First-principles data

Task: estimate the DFT-PBEsol result for Sn₄Si₃C in Cm, #8.
Answer: theoretical energy band gap 0.00 eV

Task: estimate the hybrid DFT (HSE06) result for Ru₃PtAl₄(112̄0) surface in R3̄m, #166 (6.3 Å film).
Answer: theoretical energy band gap 0.00 eV

Q: What does hybrid DFT (HSE06) give for a (001) film of Sc2GaSn3 (about 8 Å thick (on the ordered crystal's own axes), with Al for the outermost Sn)?
A: The theoretical energy band gap is 0.00 eV.

Task: estimate the HSE03 result for SrAgZnSi₂(100) surface in I4̄m2, #119 (8.5 Å film).
Answer: theoretical energy band gap 0.00 eV

Q: What does hybrid DFT (HSE06) give for NiPtSi₂ in Pmn2₁, #31?
A: The theoretical energy band gap is 0.00 eV.

Task: estimate the optB88-vdW result for PtPd₃Bi₈(0001) surface in R3̄, #148 (11.7 Å film).
Answer: theoretical energy band gap 0.00 eV

Q: What does MS1 give for a two-dimensional structure of MgVI₄ in P2/m, #10 (1 layer)?
A: The theoretical energy band gap is 2.56 eV.

Q: What does hybrid DFT (HSE06) give for the (0001) surface of WCuAl in P3112 (4.2 Å film)?
A: The theoretical energy band gap is 0.00 eV.

Q: What does HISS give for CoPS (cobalt phosphosulphide) in Pmn2₁, #31?
A: The theoretical energy band gap is 1.62 eV.
Experimentally, CoPS (pyrite-type derivative, tetragonal) has a band gap of 0.4 eV (298 K).

Q: What does hybrid DFT (HSE06) give for ordered In₀.₆Ga₀.₄As₀.₆Sb₀.₄(100) surface in Imm2, #44 (8.6 Å film)?
A: The theoretical energy band gap is 1.24 eV.

Task: estimate the DFT (LDA) result for TlHfS₂Cl(001) surface in P2₁/m, #11 (8.4 Å film).
Answer: theoretical energy band gap 1.50 eV

Task: estimate the hybrid DFT (HSE06) result for a thin film exposing the (101̄0) face of CsBr (caesium bromide) (about 13 Å thick, with Rb for the outermost Cs).
Answer: theoretical energy band gap 4.98 eV

Q: What does hybrid DFT (HSE06) give for ordered CaS₀.₈Se₀.₂(100) surface in C2/m, #12 (11.6 Å film)?
A: The theoretical energy band gap is 1.74 eV.

Q: What does PBEsol+SOC give for YFeF₆ in Fm3̄m, #225?
A: The theoretical energy band gap is 1.43 eV.

Q: What does DFT-PBEsol give for CaPd₂PAs(100) surface in I4mm, #107 (4.2 Å film)?
A: The theoretical energy band gap is 0.00 eV.

Q: What does M06-SX give for CsRb₃RhO₄ in Cm, #8?
A: The theoretical energy band gap is 2.86 eV.

Q: What does HSE03 give for a thin film exposing the (110) face of HgTl (about 11 Å thick, with Li for the outermost Hg)?
A: The theoretical energy band gap is 0.00 eV.

Task: estimate the r2SCANh result for Ba4SnGe3O12 in P1.
Answer: theoretical energy band gap 4.35 eV

Q: What does DFT (r2SCAN) give for Rh₃Pt₇ in C2/m, #12?
A: The theoretical energy band gap is 0.00 eV.

Q: What does hybrid DFT (HSE06) give for LaAgZn2 in Pnma?
A: The theoretical energy band gap is 0.00 eV.

Q: What does TASK give for a two-dimensional structure of LiTlCl₄ in C2/m, #12 (1 layer)?
A: The theoretical energy band gap is 3.35 eV.

Task: estimate the hybrid DFT (HSE06) result for TiBi in P2₁3, #198.
Answer: theoretical energy band gap 0.00 eV

Q: What does DFT-PBEsol give for CaPdNiP2 in I-4m2?
A: The theoretical energy band gap is 0.00 eV.

Q: What does GW (G₀W₀@r2SCAN) give for BaGe₃Te₂Se₂ in Pm, #6?
A: The theoretical energy band gap is 0.50 eV.

Task: estimate the HSE12s result for Ti₆In₂N(101̄0) surface in P3̄m1, #164 (15.3 Å film).
Answer: theoretical energy band gap 0.00 eV

Q: What does r2SCAN+rVV10 give for a two-dimensional structure of CdI2-type silicon(IV) sulfide (1 layer)?
A: The theoretical energy band gap is 1.77 eV.

Task: estimate the hybrid DFT (HSE06) result for VNiGa₂ in P4/mmm, #123.
Answer: theoretical energy band gap 0.00 eV

Q: What does hybrid DFT (HSE06) give for Ti3In3Al2 in P-62m?
A: The theoretical energy band gap is 0.00 eV.

Q: What does DSH give for AgAlSTe in I2₁2₁2₁, #24?
A: The theoretical energy band gap is 2.23 eV.

Q: What does HISS give for Ba₂CoB₂O₆(010) surface in C2/m, #12 (7.9 Å film) (remark: not the ground state)?
A: The theoretical energy band gap is 5.00 eV.

Task: estimate the DFT (LDA) result for CsCo2S2 in I4/mmm.
Answer: theoretical energy band gap 0.00 eV

Task: estimate the hybrid DFT (HSE06) result for InTe in Pnnm.
Answer: theoretical energy band gap 0.00 eV
In experiments on InTe (I4/mcm), the band gap is 0.22 eV (polycrystal, optical absorption).